First-principles data

formula & symmetry & case & method & K0 [GPa] & expt. \\
\hline
ZnTe & F-43m & -0.5% biaxial strain in the (001) plane & GGA-PBEsol & 53 & ZnTe (zinc blende (ZnTe-I), F-43m): bulk modulus 50.6 GPa (powder, high-pressure XRD) \\
Ru5Pt & R32, #155 & - & SevenNet-l3i5 (machine-learned potential) & 287 & - \\